Calculated properties

rhombohedral HoOF was studied in vdW-DF3-opt2, where its ΔHf equals -4.1 eV atom⁻¹. In the lab, it shows a formation enthalpy of -1220 kJ/mol (powder, 298 K, oxide melt drop solution calorimetry).
Within r2SCAN+D4, As1 Ge2 S2 (C2/m) is found to have a ΔHf of -0.1 eV atom⁻¹.
La1 Mg10 Pd2 (Fmmm) was studied in DFT (r2SCAN), where its V/N equals 22 Å^3/atom.
Within hybrid DFT (HSE06), La16WMo7O48 (Cm) is found to have a ΔHf of -2.9 eV atom⁻¹.
Within r2SCAN, harmonic, Al2 Ge1 S1 (I-42d) is found to have a frequency of the lowest-lying optic mode at the Brillouin-zone centre (r²SCAN, imaginary taken as negative) of 104 cm⁻¹, a highest zone-centre mode frequency from r²SCAN, neglecting LO–TO splitting of 400 cm⁻¹, a min. cell-doubling phonon freq. (r2SCAN, imaginary as negative) of 77 cm⁻¹, a largest-magnitude imaginary frequency in the r2SCAN phonon spectrum (shown as negative, 0 if none) of 0 cm⁻¹, a highest r2SCAN phonon frequency of 428 cm⁻¹ and an average phonon frequency (r2SCAN) of 246 cm⁻¹.
Ge1 K2 Te4 (P2₁/c) was studied in G₀W₀@r2SCAN (with r2SCAN's spin-orbit coupling added), where its calculated minimum direct gap minus fundamental gap from G0W0 with spin-orbit coupling equals 0.09 eV.
Within DFT (r2SCAN), Mg5 Se4 Te1 (I-4m2) is found to have a density ρ of 3.39 g/cm³, a decomposition energy (negative if stable) of 16 meV/atom and a cohesive energy of the solid of 3.47 eV atom⁻¹.
Ca23 Cu1 O32 Sn4 (Amm2) was studied in r2SCANh (remark: the magnetic order is undecided), where its net magnetization equals 0.0 Bohr magnetons per atom.
Within r2SCAN+rVV10, chalcopyrite AgAlS₂ is found to have a density ρ of 3.94 g/cm³, a decomposition energy (negative if stable) of -61 meV/atom and a cohesive energy of the solid of 4.17 eV atom⁻¹. Experimentally, it has a density of 3.94 g/cm³ (chalcopyrite).
Al1 F1 O4 Sr3 (I4/mcm) was studied in DFT (r2SCAN), where its density ρ equals 4.86 g/cm³, its decomposition energy (negative if stable) equals -20 meV/atom and its cohesive energy of the solid equals 5.71 eV atom⁻¹.
Within DFT (r2SCAN), a neutral In vacancy in Hf2InN (P63/mmc) (In-rich) is found to have an E_f of 2.5 eV.
Within DFT (r2SCAN), As4 Ba1 Mg5 (P-3m1) is found to have a ΔHf of -0.9 eV atom⁻¹.
Within DFT (r2SCAN), Hf3 O12 Sr4 Ti1 (110) (P-1) is found to have a γ_surf of 1.3 J m⁻².
tetragonal scheelite BiVO₄ (114) was studied in DFT (r2SCAN) (remark: perhaps lowered by a distortion), where its γ_surf equals 0.5 J m⁻².
Within hybrid DFT (HSE06), MgInBr3 (Pnma) is found to have a calculated band gap Eg of 2.7 eV.
Ag2 Cd1 Si1 Te4 (110) (I-4) was studied in DFT (r2SCAN) (remark: on (110), next to Ag, Cd and Te), where its adsorption energy ΔE_ads of H₂ dissociated into neighboring fragments, calculated with r2SCAN equals 0.36 eV.
Within DFT (r2SCAN), As1 Cu1 Li2 (P6₃/mmc) is found to have a modulus of rigidity (G) of 42 GPa and a Young's modulus of elasticity of 100 GPa.
Ag1 I3 In2 (012) (Pnma) was studied in r2SCAN+rVV10 (remark: perhaps lowered by a distortion), where its γ_surf equals 0.2 J m⁻².
Within r2SCANh, Ag24 Bi1 O32 P7 (I23) is found to have a density ρ of 6.61 g/cm³ and a decomposition energy (negative if stable) of 26 meV/atom.
Ac1 Au4 Zn6 (10-10) (P-6m2) was studied in DFT (r2SCAN), where its γ_surf equals 1.0 J m⁻².
The (101) surface of Hg8Cd3CrTe12 (P1) was studied in r2SCAN+rVV10, where its γ_surf equals 0.3 J m⁻².
Within DFT (r2SCAN), Fe6AlGe (P4/mmm) is found to have a ΔHf of 0.0 eV atom⁻¹.
Al1 La3 O6 (Cmc2₁) was studied in r2SCAN, from the elastic constants, where its longitudinal sound velocity vl (polycrystalline average) equals 5.75 km/s, its shear-wave speed in the polycrystal equals 2.92 km/s and its Debye temperature θD calculated from elastic constants equals 389 K.
Mg2GaSbO6 (R3) was studied in DFT (r2SCAN), where its ΔHf equals -2.3 eV atom⁻¹.
Within DFT (r2SCAN), a neutral Va_{Br} center in As1 Br1 Hg1 Zn1 (Pmma) is found to have a vacancy-induced change in total magnetic moment of 0.00 μB.
C1 Fe2 Sc1 Si1 (Cmcm) was studied in DFT (r2SCAN), where its V/N equals 12 Å^3/atom.
Within DFT (r2SCAN), Ni2 Rh1 Zr1 (Cmcm) is found to have a net magnetization of 0.2 Bohr magnetons per atom.
As2 Ba1 Bi1 (C2/m) was studied in r2SCAN+rVV10, where its net magnetization equals 0.0 Bohr magnetons per atom.
Within DFT (r2SCAN), Al1 Cd1 In1 O4 (112) (Cmcm) is found to have a γ_surf of 1.0 J m⁻².
Within r2SCAN+U, La24ScTi7O48 (Cm) (remark: the magnetic order is undecided) is found to have a net magnetization of 0.1 Bohr magnetons per atom.
Within r2SCAN+rVV10, chalcopyrite CuBSe₂ (I-42d) is found to have a density ρ of 5.77 g/cm³ and a cohesive energy of the solid of 4.15 eV atom⁻¹.
Cd1 O6 Pb2 Te1 (100) (C2/c) was studied in DD-RSH-CAM, as a correction to r2SCAN (remark: about 0.5 eV more on a face of like energy), where its DD-RSH-CAM electron affinity equals 2.43 eV and its DD-RSH-CAM ionization potential of the most stable surface equals 6.53 eV.